Task: estimate the PBEsol result for HfGeO4 (space group Pmmn).
Answer: computed direct gap E$_{g}$,dir 1.174 eV

Task: estimate the r²SCAN result for Sr$_{3}$Tl (space group P4/mmm, #123).
Answer: D$_{calc}$ 4.319 g cm⁻³, avg. NN distance r$_{NN}$ 3.668 angstrom, unit-cell edge length a 4.146 angstrom, c lattice constant 10.45 angstrom and average of the 8 shortest interatomic distances from the Tl site 3.509 angstrom

Task: estimate the r2SCAN+D3(BJ) result for CO2 (space group P42/mnm) (at 6 GPa) (remark: without LO-TO splitting).
Answer: highest Γ-point phonon frequency 2385 1/cm
In the lab, CO2 (alpha-CO2 (cubic), Pa-3) shows a highest zone-centre phonon of 2344 cm⁻¹ (film, 65 K, infrared transmission spectroscopy).

Task: estimate the HSE06 result for C10H8I2N2Ni (space group C2/c) (remark: doubtful).
Answer: conduction-band effective mass 4.56 m₀